rSCAN gives Bi1 Lu1 Sb1 (space group C2) a density of states within about 0.4 eV of the Fermi level of 0.335 states/eV per atom.
PBEsol predicts that LaScFe4 (space group F-43m) (+2% uniaxial strain along [001]) has a density of states within about 0.2 eV of the Fermi level of 1.103 states/eV per atom, a spin polarisation near the Fermi level of -24.63 %, a largest spin moment on one atom of 1.922 μB, an energy relative to the unstrained cell of 1.470 meV/atom and a uniaxial stress, positive in tension of 1.622 GPa.
PET-MAD-S 1.6 (machine-learned potential) predicts that C2 Hf1 Nb1 (space group P4/mmm) (+0.8% biaxial strain in the (100) plane) has a lowest optical phonon at the zone centre (negative if imaginary) of 156.1 cm⁻¹.
LDA predicts that ordered LiCl0.5I0.5 (space group R-3m) (-1.2% biaxial strain in the (10-10) plane) has a static permittivity of 14.6.
LDA predicts that Si11 Sn1 (space group C2) (remark: doubtful) has a mean electron mass of 0.34 electron masses.
PBEsol gives Mg2Cd3Zn3O8 (space group P3m1) (-1.2% uniaxial strain along [0001]) (remark: doubtful: the gap is so narrow that the bands may be inverted) a mean electron mass of 0.13 electron masses.
Experiment gives PtSi (Pnma) a density of 12.4 g/cm³ (300 K) and a = 5.577 Å (diffraction, on the paper's own axes). PBEsol gives orthorhombic PtSi (space group Pnma) a density of 12.44 g/cm³, a mean distance to the nearest neighbour of 2.422 Å, a lattice constant a of 5.573 Å, a lattice constant b of 3.608 Å, a lattice constant c of 5.925 Å and a shortest distance from Pt to another atom of 2.422 Å.
Experiment gives As (R-3m) a volume of 21.30 Å³/atom (4 K, diffraction). r2SCAN+rVV10 predicts that gray As has a volume of 21.9 Å³ per atom.
r2SCAN gives Lu4 Mn3 O12 (space group I4/mmm) a largest spin moment on one atom of 2.810 μB.
r2SCAN predicts that O9 Pb3 Ti1 Zr2 (space group Cmmm) (at 12 GPa) has a mean electron mass of 0.82 electron masses.
TPSS predicts that ordered AlAs0.5Sb0.5 (space group R3m) (-1% biaxial strain in the (11-20) plane) has an energy relative to the unstrained cell of 2.128 meV/atom and a mean in-plane stress, positive in tension of -1.269 GPa.
PBE gives Al1 Ga1 N3 Sc1 (space group I4mm) a hole mass (harmonic mean over directions) of 0.331 m_e.
PET-MAD-S 1.6 (machine-learned potential) predicts that HfNbSi4 (space group Amm2) has a bulk modulus of 142 GPa.
PET-OMat-S (machine-learned potential) predicts that Au1 Ga1 S1 Te1 (space group Pm) (remark: without LO-TO splitting) has a top optical phonon of 316 cm⁻¹.
PW91 gives a sheet of BiSbSTe2 (remark: doubtful) an electron affinity of 4.19 eV.
PBE predicts that Cu1 In4 (space group I4/mmm) (+3% uniaxial strain along [001], other dimensions held) has a density of states within about 0.2 eV of the Fermi level of 0.423 states/eV per atom and a uniaxial stress, positive in tension of 1.123 GPa.
When AgBr (Fm-3m) is measured, the band gap is 2.7 eV (indirect). r2SCAN predicts that rock salt AgBr (space group Fm-3m) (started as P21/m) has a computed band gap of 1.29 eV.
PBEsol predicts that P3-type NaCoO2 has a volume of 9.4 Å³ per atom.
rev-vdW-DF2 predicts that Bi1 Co1 O2 S1 (space group Pmm2) (at 3 GPa) has a volume of 14.3 Å³ per atom.
r2SCAN+rVV10 gives Sb2 Sn1 Te4 (space group R-3m) a computed band gap of 0.22 eV.
revPBE+D3(BJ) predicts that As8 Te9 (space group R-3m) has a computed band gap of 0.00 eV.
PBEsol predicts that an isolated sheet of Bi1 Sb1 Te3 has a lattice constant a of 4.283 Å, a lattice constant b of 7.432 Å, a mean distance to the nearest neighbour of 3.018 Å and a height between the outermost atoms of 7.458 Å.
PBE predicts that In1 Mn3 Zn2 (space group P4/mmm) (on the lattice of Mn3Zn2Al) has a mean distance to the nearest neighbour of 2.592 Å and a mean distance from the In site to its 12 nearest neighbours of 2.776 Å.
PBEsol gives Ag3 Al2 Cu3 (space group R-3m) (-1.2% biaxial strain in the (0001) plane) a volume of 14.0 Å³ per atom.